DFT results

[PET-MAD-S 1.6 (machine-learned potential)] hexagonal NaBeP (11-20) surface (#194), 5.5 Å film: surface formation energy = 1.1 J/m2
[DFT (PBEsol)] tetragonal TiPd2 (#139), point defect Ta_Pd, 1 in 18: electronic DOS in a window of about ±0.4 eV centered on the Fermi energy = 0.736 states/eV per atom
[HSEsol] orthorhombic Sc4Ga3Ge (#25), point defect Si_Ga (site 1 of 3), 1 in 12: electronic DOS in a window of about ±0.4 eV centered on the Fermi energy = 0.537 states/eV per atom
[PET-OMat-S (machine-learned potential)] Ru5Ir (P-62m) (remark: without LO-TO splitting): highest Γ-point phonon frequency = 256 1/cm
[hybrid DFT (HSE06)] orthorhombic barium aluminum oxide (BaAl2O4) (#40), point defect V_Al^0, 42-atom cell: calculated maximum gap around the Fermi energy = 2.930 eV, calculated energy gap between occupied and unoccupied states = 1.499 eV, net magnetic moment of the simulation cell (spin only) = 3 Bohr magnetons, max. atomic spin moment m_s = 0.707 Bohr magnetons; vs experimental value: BaAl2O4 (P63): optical gap = 6.5 eV (roughly, at 10 K, by ultraviolet excitation spectroscopy, on a powder)
[hybrid DFT (HSE06)] monoclinic Ca6S5 (#12), point defect H_i^0, 33-atom cell: calculated maximum gap around the Fermi energy = 2.556 eV, calculated energy gap between occupied and unoccupied states = 0.000 eV
[DFT (r2SCAN)] Co5Pd3 (P3m1): net magnetization = 1.3 Bohr magnetons per atom
[DFT (r2SCAN)] LaAg3Zn2 (P6/mmm), neutral Zn vacancy, 36-atom cell: mean radial displacement of the defect's first coordination shell (positive outward) = -0.050 Å, largest displacement magnitude among host-lattice atoms = 0.119 Å
[r2SCAN+rVV10] monoclinic NaAgV2O4F4 (#13), point defect Zn_Ag, 1 in 4: net magnetic moment of the simulation cell (spin only) = 1 Bohr magnetons, max. atomic spin moment m_s = 0.369 Bohr magnetons
[hybrid DFT (HSE06)] tetragonal AuK5O2Te (P4/mmm), neutral Te-on-Au antisite, 36-atom cell, μ_i = μ_i(pure element) (remark: doubtful: it includes the strain energy of another functional's geometry): energy of formation = 0.3 eV
[hybrid DFT (HSE06)] In2SbBi (I-42d) (remark: doubtful: it includes the strain energy of another functional's geometry): ΔH_f = -0.1 eV per atom
[LDA+U] NiCO5 (P1), sheet, 1 layer (remark: doubtful: the run may have ended in a false, metastable or unconverged electronic or spin state): net magnetization = 0.3 Bohr magnetons per atom
[hybrid DFT (HSE06)] Ni8Al (I4/mmm), (001) surface, 3.5 Å film (remark: doubtful: the cells may be in different spin or electronic states, so their differences needn't come from the stated change): electron work function = 4.3 eV
[rev-vdW-DF2] MgY2Ag, (110) film, about 10 Å thick, with Cu for the outermost Ag: electronic DOS in a window of about ±0.2 eV centered on the Fermi energy = 1.074 states/eV per atom
[DFT (r2SCAN)] Mg6La2Ge3 (P-62m), (10-10) surface, 14.2 Å film: electron work function = 3.7 eV
[r2SCAN+D3(BJ)] monoclinic ordered TiPtS1.5Se2.5 (#6): ΔH_f = -0.9 eV per atom
[DFT (r2SCAN)] alpha-tungsten diphosphide, point defect Sc_W, 25% Sc: unit-cell edge length a = 8.677 Å, lattice parameter b = 3.261 Å, c-axis lattice parameter = 7.506 Å, ⟨d⟩ from the doped site to its 11 NNs = 2.780 Å, ΔV_atom/V_atom = 5.027 %
[DFT (PBEsol)] trigonal Rh7Co2 (0001) surface (#162), 12.8 Å film (remark: not the ground state): electronic DOS in a window of about ±0.2 eV centered on the Fermi energy = 1.478 states/eV per atom, spin polarization near the Fermi level = -5.06 %, max. atomic spin moment m_s = 1.866 Bohr magnetons
[DFT (PBEsol)] monoclinic ordered CaRhSn0.25Si0.5Ge0.25N (#6): electronic DOS in a window of about ±0.4 eV centered on the Fermi energy = 0.235 states/eV per atom, maximum phonon frequency at Γ (simulation cell) = 924.9 1/cm, mixing energy relative to Ca2Rh2SiGeN2 and Ca2Rh2SnSiN2 in the P21/m structure = 3.499 meV/atom
[PET-MAD-S 1.6 (machine-learned potential)] PtPd3P (C2/m): average volume per atom = 15 Å3/atom
[DFT (PBEsol)] monoclinic SrW2O6 (010) surface (#12), 17.6 Å film: surface formation energy = 1.0 J/m2
[SevenNet-0 (machine-learned potential)] orthorhombic V12Ga3Sn (#47), neutral vanadium-on-Ga antisite (site 2 of 2), 32-atom cell, from the pure elements: energy of formation = 0.7 eV
[PET-OMAD-S (machine-learned potential)] monoclinic Sc3Se2S2 (#12): average volume per atom = 20 Å3/atom
[PET-OMat-S (machine-learned potential)] orthorhombic YNi3Al2 (#65): average volume per atom = 15 Å3/atom
[HISS] Ruddlesden-Popper SrGd2Al2O7, point defect V_Sr^0, 48-atom cell (remark: doubtful): calculated maximum gap around the Fermi energy = 5.418 eV, calculated energy gap between occupied and unoccupied states = 0.238 eV, net magnetic moment of the simulation cell (spin only) = 54 Bohr magnetons, max. atomic spin moment m_s = 6.930 Bohr magnetons
[r2SCAN+D3(BJ)+SOC] tetragonal Ca3La4 (#139): electronic DOS in a window of about ±0.2 eV centered on the Fermi energy = 1.227 states/eV per atom
[DFT (PBEsol)] monoclinic Ti3V2N4 (001) surface (#12), 6.2 Å film: electronic DOS in a window of about ±0.2 eV centered on the Fermi energy = 0.790 states/eV per atom
[BEEF-vdW] tetragonal Ni5Au4 (#139) (remark: doubtful: it includes the strain energy of another functional's geometry): ΔH_f = 0.1 eV per atom
[hybrid DFT (HSE06)] low-temperature orthorhombic NaCN (Pmmn), (001) surface, 9.7 Å film: average nearest-neighbor distance = 1.583 Å, film thickness (nucleus to nucleus) = 8.294 Å, minimum nearest-neighbour distance = 1.164 Å
[Stillinger-Weber (force field)] triclinic ordered Zn0.6Cd0.4S0.8Se0.2 (#1): average volume per atom = 22 Å3/atom
[DFT (r2SCAN)] rhombohedral NaGeCl3 (#161), point defect V_Na^0, 30-atom cell: calculated maximum gap around the Fermi energy = 3.332 eV, calculated energy gap between occupied and unoccupied states = 0.000 eV
[DFT (r2SCAN)] tetragonal Ba2SrAu (#123), point defect Ca_Ba, 1 in 16: unit-cell edge length a = 4.064 Å, c-axis lattice parameter = 10.86 Å, ⟨d⟩ from the doped site to its 5 NNs = 3.329 Å, ΔV_atom/V_atom = -1.518 %